According to HSE06, WC-type niobium mononitride (-3% uniaxial strain along [11-20]) has a lowest optical phonon at the zone centre (negative if imaginary) of 544.6 cm⁻¹.

According to WC, ordered Sr₀.₂₅Ca₀.₇₅S (space group P4/mmm) has a formation energy of -2.21 eV/atom.

According to r2SCAN+rVV10, ordered Mg₀.₄Cd₀.₆S₀.₆Se₀.₄ (space group R3m) has a mean electron effective mass of 0.18 m_e.

According to HSE06, TiAgCu2 (space group I4/mmm) (on the lattice of TiRhCu2) has a density of states within about 0.2 eV of the Fermi level of 0.319 states/eV per atom and a mean Fermi velocity of 5.102 10⁵ m/s.

According to PET-MAD-S 1.6 (machine-learned potential), NbTl₂FrSeS₃ (space group Cm) has a shear modulus (Hill average) of 6.29 GPa, a Young's modulus (Hill average) of 16.18 GPa, a highest zone-centre vibration of the computed cell of 423.4 cm⁻¹, an energy of mixing from FrTl2NbS4 and FrTl2NbSe4 in the I-42m structure of -13.98 meV/atom, a Poisson's ratio (Hill average) of 0.287 and a longitudinal speed of sound in a polycrystal of 1.958 km/s.

According to r2SCAN, TaGaBa₂O₆ (space group P4/mmm) has a bulk modulus of 164 GPa.

According to HSE06, Al₄NP₃ (space group R3m) has a transverse speed of sound in a polycrystal of 4.378 km/s and an elastic Debye temperature of 557.6 K.

According to PBEsol, Cu₂Sc₂Ba₃O₅Se₂ (space group I4/mmm) has a hole mass (harmonic mean over directions) of 0.818 m_e.

At the PET-OMAD-S (machine-learned potential) level, PtNb (space group P4/nmm) shows a formation energy of -0.39 eV/atom.

According to PBEsol, mercuric fluorosilicate (space group R3̄) (on the lattice of HgGeF6) has a mean distance to the nearest neighbour of 1.784 Å and a mean distance from the Si site to its 6 nearest neighbours of 1.707 Å.

According to HSE06, BaIrGe (space group P4/nmm) (+1.5% biaxial strain in the (001) plane) (remark: doubtful: it relaxed to a cell whose proportions differ from the given one's by over 8%) has a volume of 29.8 Å³/atom.

According to PET-MAD-S 1.6 (machine-learned potential), RbLi2SbBr6 (space group R-3) has a lowest optical phonon at the zone centre (negative if imaginary) of 38.16 cm⁻¹.

According to PBEsol, ScPdAg (space group I4mm) has a density of states within about 0.2 eV of the Fermi level of 0.599 states/eV per atom, a mean Fermi velocity of 4.275 10⁵ m/s, a shear modulus (Hill average) of 37.16 GPa, a Young's modulus (Hill average) of 101.1 GPa, an elastic constant C11 of 140.4 GPa and an elastic constant C12 of 123.1 GPa.

At the Stillinger-Weber (force field) level, ordered Cd₀.₂₅Zn₀.₇₅Se₀.₅Te₀.₅ (space group R3m) (+2.25% uniaxial strain along [11-20], other dimensions held) shows an energy relative to the unstrained cell of 4.112 meV/atom and a uniaxial stress, positive in tension of 2.128 GPa.

At the r2SCAN level, Cu₂MgBaSi₂ (space group P3̄m1) shows a volume of 19.5 Å³/atom.

According to LDA, WZr₃ (space group Pm3̄n) has a density of states within about 0.2 eV of the Fermi level of 1.330 states/eV per atom.

According to r2SCAN, Pd₃V₂ (space group I4/mmm) (remark: without LO-TO splitting) has a highest zone-center phonon frequency of 280 cm-1.

At the CHGNet 0.3.0 (machine-learned potential) level, SnGa₂Ni₂ (space group P3̄m1) (-4.5% biaxial strain in the (0001) plane) shows a lowest optical phonon at the zone centre (negative if imaginary) of 73.95 cm⁻¹.

According to r2SCAN+rVV10, ScSbS2F2 (space group Pmn21) has a formation energy of -2.23 eV/atom.

At the LAK level, L12 Mn₃Ge (space group Pm3̄m) (+2.4% uniaxial strain along [001], other dimensions held) shows a density of states within about 0.2 eV of the Fermi level of 0.961 states/eV per atom, a mean Fermi velocity of 3.803 10⁵ m/s, a spin polarisation near the Fermi level of -62.47 % and a largest spin moment on one atom of 3.957 μB. In the lab, unstrained Mn3Ge (Pm-3m) shows an ordered moment of 0.87 μB (powder, for Mn, saturation magnetisation per Mn).

According to PET-MAD-S 1.6 (machine-learned potential), ordered AgGa₀.₅In₀.₅O₂ (space group P3̄m1) has a lowest optical phonon at the zone centre (negative if imaginary) of 26.03 cm⁻¹, a mean lattice thermal conductivity at 300 K of 10.52 W/(m K), a lattice thermal conductivity across the c axis at 300 K of 10.35 W/(m K), a lattice thermal conductivity along the c axis at 300 K of 10.85 W/(m K) and a mean lattice thermal conductivity at 300 K with a single isotope of each element of 10.58 W/(m K).

At the r2SCAN level, AgBaGe₃ (space group Fmm2) shows a volume of 23.0 Å³/atom.

At the HSE06 level, CoV₃Hf₂ (space group R3̄m) (+1% uniaxial strain along [11-20]) shows a computed band gap of 0.00 eV.

At the PBEsol level, Ag₂BaSi₂ (space group I4/mmm) (on the lattice of BaAg2Ge2) shows a density of states within about 0.2 eV of the Fermi level of 0.373 states/eV per atom.